Task: estimate the GFN1-xTB (tight binding) result for ZrTi2SnS8 [C2/m] (-1.5% [100] uniaxial strain) (remark: doubtful: it relaxed to a cell whose proportions differ from the given one's by over 8%).
Answer: volume 17.9 Å³/atom

Experimentally, CsCoCl3 (P63/mmc) has a volume of 27.09 Å³/atom (diffraction).
Task: estimate the PBE result for CsCoCl3 [P63/mmc] (spins alternating (0001) planes).
Answer: volume 28.4 Å³/atom